GeZn in No. 8 by optB88-vdW -> near-Fermi-level density of states (DOS, window half-width ≈ 0.2 eV) 0.466 states/eV per atom
Ta3WCN3 in Pm by LDA -> near-Fermi-level density of states (DOS, window half-width ≈ 0.2 eV) 0.077 states/eV per atom
AlBTa in No. 63, on the lattice of MoAlB by r2SCAN -> near-Fermi-level density of states (DOS, window half-width ≈ 0.2 eV) 0.315 states/eV per atom, isotropically averaged Drude plasma energy 5.311 eV, ⟨ρλ⟩ (orientational average) 11.90 10⁻¹⁶ Ω m²
MoNi$_{3}$Ru$_{3}$Ti in No. 99 by revTPSS -> near-Fermi-level density of states (DOS, window half-width ≈ 0.2 eV) 0.753 states/eV per atom
C$_{4}$TaWZr$_{2}$ in No. 10, on the lattice of TaWV2C4 by r2SCAN -> near-Fermi-level density of states (DOS, window half-width ≈ 0.2 eV) 0.260 states/eV per atom
HfRh$_{6}$Ti in No. 123 by BEEF-vdW -> near-Fermi-level density of states (DOS, window half-width ≈ 0.2 eV) 0.954 states/eV per atom
Ag3BiS4 in I-42m by MS1 -> near-Fermi-level density of states (DOS, window half-width ≈ 0.2 eV) 0.415 states/eV per atom
CoIrMgZr in No. 216, +3% biaxial strain in the (110) plane by TPSS -> near-Fermi-level density of states (DOS, window half-width ≈ 0.2 eV) 0.354 states/eV per atom, average Fermi velocity 3.276 10⁵ m/s
ScSi$_{4}$Zr in No. 216 by r2SCAN -> near-Fermi-level density of states (DOS, window half-width ≈ 0.2 eV) 0.666 states/eV per atom, isotropically averaged Drude plasma energy 5.431 eV, ⟨ρλ⟩ (orientational average) 9.288 10⁻¹⁶ Ω m²
TaS (tantalum monosulfide) in No. 109 by WC -> near-Fermi-level density of states (DOS, window half-width ≈ 0.2 eV) 0.494 states/eV per atom, average Fermi velocity 5.126 10⁵ m/s
GaMoY in No. 129 by r²SCAN+rVV10 -> near-Fermi-level density of states (DOS, window half-width ≈ 0.2 eV) 0.382 states/eV per atom, spin polarization around the Fermi energy 36.31 %, maximum spin magnetic moment on a single atom 0.268 μ_B
Al$_{3}$BaSi in No. 107 by r2SCAN -> near-Fermi-level density of states (DOS, window half-width ≈ 0.2 eV) 0.311 states/eV per atom, isotropically averaged Drude plasma energy 4.283 eV, intraband plasma energy for polarisation parallel to the basal plane 4.924 eV, Drude ħω_p (c-axis component) 2.555 eV, ⟨ρλ⟩ (orientational average) 20.74 10⁻¹⁶ Ω m², ρλ figure of merit for basal-plane transport 16.48 10⁻¹⁶ Ω m²
L12 Pt$_{3}$Ti by r²SCAN-L -> near-Fermi-level density of states (DOS, window half-width ≈ 0.2 eV) 0.411 states/eV per atom, average Fermi velocity 2.531 10⁵ m/s
AgSe$_{2}$Zr in No. 164 by r²SCAN+D3(BJ) -> near-Fermi-level density of states (DOS, window half-width ≈ 0.2 eV) 0.440 states/eV per atom, average Fermi velocity 4.884 10⁵ m/s
Hf$_{2}$NiW in No. 123 by MS0 -> near-Fermi-level density of states (DOS, window half-width ≈ 0.2 eV) 0.798 states/eV per atom, average Fermi velocity 4.134 10⁵ m/s
TiS in P-6m2 by HSE06 -> near-Fermi-level density of states (DOS, window half-width ≈ 0.2 eV) 0.102 states/eV per atom
SnGe5 in P3m1 by OFR2 -> near-Fermi-level density of states (DOS, window half-width ≈ 0.2 eV) 0.040 states/eV per atom
SiTa in No. 62, +1% uniaxial strain along [001], other dimensions held by r²SCAN+SOC -> near-Fermi-level density of states (DOS, window half-width ≈ 0.2 eV) 0.472 states/eV per atom, strain energy per atom 2.048 meV/atom, uniaxial stress (tension positive) 4.249 GPa
NbTaW$_{2}$ in No. 225 by r2SCAN -> near-Fermi-level density of states (DOS, window half-width ≈ 0.2 eV) 0.712 states/eV per atom, average Fermi velocity 6.830 10⁵ m/s, isotropically averaged Drude plasma energy 8.049 eV, ⟨ρλ⟩ (orientational average) 6.541 10⁻¹⁶ Ω m²
B$_{4}$HfZr in No. 191 by mBEEF -> near-Fermi-level density of states (DOS, window half-width ≈ 0.2 eV) 0.104 states/eV per atom
CaGaIrLa in No. 38 by MS1 -> near-Fermi-level density of states (DOS, window half-width ≈ 0.2 eV) 0.654 states/eV per atom, average Fermi velocity 3.492 10⁵ m/s
CuRh in No. 221 by TPSS -> near-Fermi-level density of states (DOS, window half-width ≈ 0.2 eV) 1.143 states/eV per atom, average Fermi velocity 3.480 10⁵ m/s, spin polarization around the Fermi energy -36.74 %, maximum spin magnetic moment on a single atom 0.821 μ_B
Cu$_{2}$MgY in No. 123, on the lattice of MgScCu2 by HSE06 -> near-Fermi-level density of states (DOS, window half-width ≈ 0.2 eV) 0.456 states/eV per atom, average Fermi velocity 6.062 10⁵ m/s
Cu3Au-type GeMn$_{3}$, -1% biaxial strain in the (001) plane by r2SCAN -> near-Fermi-level density of states (DOS, window half-width ≈ 0.2 eV) 0.602 states/eV per atom, average Fermi velocity 2.755 10⁵ m/s, spin polarization around the Fermi energy -43.08 %, maximum spin magnetic moment on a single atom 3.223 μ_B, strain energy per atom 1.849 meV/atom, average in-plane stress (σ$_{xx}$ + σ$_{yy}$)/2 (tensile > 0) -2.142 GPa; vs observed: unstrained GeMn3 (Pm-3m): ordered moment = 0.87 μB (powder, for Mn, saturation magnetisation per Mn)
CGeSi$_{8}$ in No. 160 by HSE06 -> near-Fermi-level density of states (DOS, window half-width ≈ 0.2 eV) 0.020 states/eV per atom
MoRu$_{2}$Si in No. 123 by r2SCAN -> near-Fermi-level density of states (DOS, window half-width ≈ 0.2 eV) 0.542 states/eV per atom, average Fermi velocity 5.525 10⁵ m/s, G$_{Hill}$ 149.7 GPa, VRH-averaged elastic modulus E 384.1 GPa, second-order elastic constant C$_{11}$ 532.5 GPa, second-order elastic constant C$_{12}$ 134.1 GPa
Ag$_{3}$Ti in No. 194, +2% biaxial strain in the (0001) plane by optB88-vdW -> near-Fermi-level density of states (DOS, window half-width ≈ 0.2 eV) 1.025 states/eV per atom, spin polarization around the Fermi energy 25.49 %, maximum spin magnetic moment on a single atom 0.776 μ_B
Au (gold) in No. 225 by r²SCAN+rVV10 -> near-Fermi-level density of states (DOS, window half-width ≈ 0.2 eV) 0.270 states/eV per atom, average Fermi velocity 14.23 10⁵ m/s, isotropically averaged Drude plasma energy 9.139 eV, ⟨ρλ⟩ (orientational average) 8.491 10⁻¹⁶ Ω m²; vs observed: plasma energy = 9.01 eV (unscreened Drude value)
Cd5Cu in P-3m1 by r²SCAN+SOC -> near-Fermi-level density of states (DOS, window half-width ≈ 0.2 eV) 0.281 states/eV per atom
Ti2SnC in R3m, on the lattice of Ti2GaC by vdW-DF2 -> near-Fermi-level density of states (DOS, window half-width ≈ 0.2 eV) 0.448 states/eV per atom, average Fermi velocity 4.404 10⁵ m/s
LuCo2Ge2 in I4/mmm, +3% uniaxial strain along [001], other dimensions held by PBEsol -> near-Fermi-level density of states (DOS, window half-width ≈ 0.2 eV) 0.538 states/eV per atom, strain energy per atom 8.963 meV/atom, uniaxial stress (tension positive) 6.466 GPa
Al$_{2}$NiPt in No. 123 by r2SCAN -> near-Fermi-level density of states (DOS, window half-width ≈ 0.2 eV) 0.405 states/eV per atom, average Fermi velocity 6.748 10⁵ m/s